Computed values

With WC, we obtain for ScAlN2 (scandium aluminum nitride) [P4/mmm] (ε_biax = +2% in the (001) plane, all other strains zero) an energy relative to the unstrained cell of 12.32 meV/atom and a mean in-plane stress, positive in tension of 9.596 GPa.
Calculations on TaWSTe3 [P3m1] with rev-vdW-DF2 yield a volume of 24.0 Å³ per atom.
Calculations on BiK2SbF12 [Cmmm] with GGA-PBEsol (remark: doubtful) yield a lattice constant b of 7.629 Å, a shortest distance from K to its first shell of neighbours of 2.614 Å and a longest distance from K to its first shell of neighbours of 2.632 Å.
With GGA-PBE, we obtain for HfV3O8 (hafnium vanadium oxide) [P-4m2] a density of 5.373 g/cm³, a mean distance to the nearest neighbour of 1.935 Å, a lattice constant a of 3.823 Å, a lattice constant c of 9.710 Å and a mean distance from the V site to its 6 nearest neighbours of 1.943 Å.
Calculations on TbGdNi2B8 (terbium gadolinium nickel boride) [I4/mmm] with PBE+U yield an energy of formation of -0.57 eV per atom.
With GGA-PBEsol, we obtain for rock salt lanthanum monophosphide [Fm-3m] a shear modulus (Hill average) of 46.63 GPa, a Young's modulus (Hill average) of 116.6 GPa, an elastic constant C11 of 181.2 GPa, an elastic constant C12 of 26.35 GPa, an elastic constant C44 of 32.79 GPa and a Poisson's ratio (Hill average) of 0.251.
Calculations on Cu2FeSn [Amm2] with GGA-PBE yield a calculated band gap of 0.00 eV.
Measurements on Al2O3 (R-3c) find a volume of 8.48 Å³/atom (diffraction). With PET-OMat-S (machine-learned potential), we obtain for α-aluminium oxide [R-3c] a volume of 8.8 Å³ per atom.